intermetallic Ti₃Ag [#223], biaxially strained by -3% in the (001) plane, cell otherwise fixed by r²SCAN (remark: without LO-TO splitting) → highest Γ-point phonon frequency 318 cm⁻¹
anti-ThCr2Si2-type BiGd₂O₂, (001)-plane biaxial strain: +2% by r²SCAN (remark: without LO-TO splitting) → highest Γ-point phonon frequency 483 cm⁻¹
L12 PdPt₃, in the Pt₃Ag lattice by GGA-PBEsol (remark: doubtful) → mean magnitude of the group velocity on the Fermi surface 2.832 10⁵ m/s
thallium copper sulfide (TlCuS) [#129] by DFT-LDA → formation energy -0.3 eV atom⁻¹; vs measured: formation enthalpy -88.31 kJ/mol (298 K, EMF of cells with a Cu+ solid electrolyte)
Cd2SiGePSbAs2 [P1] by DFT-LDA → V/N 24 Å³ per atom
gold mercury tin telluride (Au₂HgSnTe₄) [#121] by r²SCAN → formation energy -0.1 eV atom⁻¹
magnesium zinc oxide (MgZnO₂) [#65] by PET-OMAD-S (machine-learned potential) → V/N 12 Å³ per atom
cesium lithium iridium bromide (Cs₂LiIrBr₆) [#164] by GGA-PBEsol → formation energy -1.3 eV atom⁻¹
ZrMoN [P4/nmm], at 4 GPa by GGA-PBEsol (remark: without LO-TO splitting) → highest Γ-point phonon frequency 580 cm⁻¹
lithium lutetium sulfide (LiLuS₂) [#164] by r²SCAN → V/N 20 Å³ per atom
TiMoCN [#160], pressurized to 7.5 GPa by GGA-PBEsol (remark: without LO-TO splitting) → highest Γ-point phonon frequency 704 cm⁻¹
NiPt5Cu4Ga2 [C2/m], at 12 GPa by r²SCAN → distance from Ni to its farthest first-shell neighbor 2.679 Å, volume change -4.954 %